First-principles data

Formula & Symmetry & Case & experimental value & Method & Theoretical band gap [eV] \\
\hline
tetragonal Ni$_3$Co$_4$Ga & P4/mmm, No. 123 & - & - & r2SCAN+SOC & 0.0 \\
trigonal Nb$_3$CoNi$_2$Si$_3$ & P3m1, No. 156 & (0001)-plane biaxial strain: +1% & - & LAK & 0.0 \\
Mg2PN3 & Cmce & - & Mg2PN3 (Cmc21): optical gap = 5.0 eV (at an unstated temperature, by diffuse reflectance spectroscopy) & DSH & 5.2 \\
monoclinic C$_{12}$Cl$_8$N$_4$S$_2$ & C2/m, No. 12 & 1 GPa & - & HSE06+D3 & 1.0 \\